Simulation summary

When cubic Na₃Bi is calculated with RPBE, the atomic volume is 30 A^3/atom.

When In6As5Sb (Pm) is calculated with PET-MAD-S 1.6 (machine-learned potential), the atomic volume is 29 A^3/atom.

When 1T-HfSe₂ ((0001) in-plane biaxial strain of -4.5%) is calculated with PBE+D3(BJ), the atomic volume is 22 A^3/atom.

In experiments on NiSi (Pnma), the volume is 12.09 Å³/atom (diffraction). When epsilon-FeSi-type NiSi is calculated with GGA-PBE, the atomic volume is 12 A^3/atom.

Measurements on NaCl (Fm-3m) at ambient pressure find a volume of 21.99 Å³/atom (293 K, diffraction). We ran revPBE on rock-salt NaCl (at a pressure of 2 GPa) and found that its atomic volume is 23 A^3/atom.

In the lab, TiH2 (Fm-3m) shows a volume of 7.25 Å³/atom (diffraction). We ran GGA-PBEsol on delta-TiH₂ and found that its atomic volume is 7 A^3/atom.

When MgZn2O3 (Imm2) (at 15 GPa) is calculated with rigid-ion Morse (force field), the atomic volume is 11 A^3/atom.

When Zr4PtZn (C2/m) is calculated with SevenNet-0 (machine-learned potential), the atomic volume is 20 A^3/atom.

When tetragonal MgZnF₄ (#141) is calculated with PET-OMat-S (machine-learned potential), the atomic volume is 11 A^3/atom.

We ran PET-OMAD-S (machine-learned potential) on tetragonal In₃PSb₂ (#139) (+0.8% uniaxial deformation along [001]) and found that its atomic volume is 25 A^3/atom.

We ran SevenNet-0 (machine-learned potential) on LaGdCu2O4 (C2/m) and found that its atomic volume is 17 A^3/atom.

We ran DFT-LDA on cubic GaSb and found that its atomic volume is 28 A^3/atom.

When tetragonal AuBi₃ (#123) (at a pressure of 1 GPa) is calculated with SevenNet-0 (machine-learned potential), the atomic volume is 32 A^3/atom.

We ran PET-MAD-S 1.6 (machine-learned potential) on orthorhombic SnSiO₄ (#51) (at a pressure of 4.5 GPa) and found that its atomic volume is 21 A^3/atom.

We ran GGA-PBEsol on hexagonal TiZrN₂ (#187) and found that its atomic volume is 11 A^3/atom.

We ran PET-MAD-S 1.6 (machine-learned potential) on Li2Ca2Mg2O5 (P-3m1) and found that its atomic volume is 11 A^3/atom.